Calculated properties

Within PBEsol, SrAlSn in P-6m2 is found to have a density of states within about 0.2 eV of the Fermi level of 0.385 states/eV per atom, a mean Fermi velocity of 6.496 10⁵ m/s, a shear modulus (Hill average) of 29.80 GPa, a Young's modulus (Hill average) of 72.59 GPa, an elastic constant C11 of 102.9 GPa and an elastic constant C12 of 43.66 GPa. hexagonal B1 Cu1 Nb1 in P6̄2m was studied in MACE-MPA-0 (machine-learned potential), where its lowest optical phonon at the zone centre (negative if imaginary) equals 116.5 cm⁻¹. Within rev-vdW-DF2, KRbGeAs2 in Ima2 is found to have a mean electron effective mass of 0.16 electron masses. In the lab, O3 Sn1 Zn1 (R-3) shows an optical gap of 3.7 eV (at an unstated temperature, by optical absorption). Within HSE06, orthorhombic O3 Sn1 Zn1 in Amm2 is found to have a calculated band gap of 2.21 eV.